VAgK<sub>2</sub>Se<sub>4</sub> in Fddd; r2SCAN meta-GGA; mean atomic volume 29 Å^3/atom [expt.: volume 28.67 Å³/atom (diffraction)]
GaCuTeS in Cc, gap: own, wavelength: 1000, thickness: 500; r2SCAN meta-GGA; computed absorption onset relative to the band gap 0.19 eV; computed Kane energy parameter of the lowest vertical band-to-band transition 2.15 eV; refractive index n (λ = 1000 nm) 3.03; Δn at 1000 nm 0.013
TiAl<sub>2</sub>O<sub>5</sub> in Pnma; r2SCAN meta-GGA; computed band-gap energy 3.4 eV
Y<sub>2</sub>CaGe<sub>4</sub>O<sub>12</sub> in P4/nbm; r2SCAN+rVV10; density ρ 4.59 g/cm³; formation energy ΔE<sub>cp</sub> relative to the most competing phases 66 meV atom⁻¹; cohesion energy 5.85 eV/atom
SnPd<sub>2</sub>BaAs in P4/nmm; r2SCAN meta-GGA; mean atomic volume 23 Å^3/atom
Cs<sub>2</sub>Se<sub>3</sub> in Cmc2<sub>1</sub>, wavelength: 670, thickness: 2000, diameter: 20, bias: 3, gap: HSE06, bands: semilocal, shift: 0.5; a photodiode's simulation (drift-diffusion from r2SCAN+rVV10 and HSE06, with an input set by hand) (remark: for evenly absorbed light, since the calculation absorbs none); photodiode f<sub>3dB</sub> 0.07 GHz; saturation current density J<sub>sat</sub> 7.1 A/cm²
pyrochlore Zr<sub>2</sub>La<sub>2</sub>O<sub>7</sub>, temperature: 300; r2SCAN meta-GGA; lattice contribution to the thermal conductivity at 300 K, maximized over direction (Boltzmann equation, r2SCAN functional) 2.32 W/(m K); lattice contribution to the thermal conductivity at 300 K (directional average, single isotope per element, r2SCAN + BTE) 2.33 W/(m K); relative weight of four-phonon processes in the scattering of heat-conducting phonons at 300 K (r2SCAN Boltzmann transport) 14.6 %; cutoff MFP giving half of the total lattice thermal conductivity at 300 K by the BTE with the r2SCAN meta-GGA 16.5 nm; aa component of the lattice thermal conductivity tensor at 300 K (BTE with r2SCAN force constants) 2.32 W/(m K); κ<sub>L</sub> along b at 300 K (r2SCAN, phonon BTE) 2.32 W/(m K) [expt.: thermal conductivity 1.6 W/(m K) (pyrochlore, approximate)]
GaCuSeS in I2<sub>1</sub>2<sub>1</sub>2<sub>1</sub>; r2SCAN+rVV10; density ρ 5.10 g/cm³; formation energy ΔE<sub>cp</sub> relative to the most competing phases 8 meV atom⁻¹; cohesion energy 3.86 eV/atom
Cd<sub>7</sub>Pt<sub>4</sub>Sr<sub>3</sub>(011) in Immm; r2SCAN meta-GGA; vacuum work function 3.4 eV
In<sub>7</sub>Y in Fm-3m; r2SCAN meta-GGA; relative spread of the superconducting gap over the Fermi surface (r2SCAN, with any SOC correction) 23 %; London magnetic penetration depth of the defect-free crystal (r2SCAN plus any SOC correction) 42 nm; intrinsic coherence length ξ<sub>0</sub> (r²SCAN, SOC-corrected where applicable) 218 nm; λ × mean-squared phonon energy from r2SCAN (SOC correction included, if any) 65 meV²; logarithmic average phonon frequency ω<sub>log</sub> in r2SCAN, including any spin-orbit correction 6.3 meV
Na<sub>3</sub>GeTaSi<sub>3</sub>O<sub>12</sub> in Ia-3; r2SCAN meta-GGA; modulus of rigidity (G) 87 GPa; Young's modulus 217 GPa
RhTa<sub>2</sub>Hf<sub>2</sub>(110) in I4/mmm; r2SCAN meta-GGA; vacuum work function 4.4 eV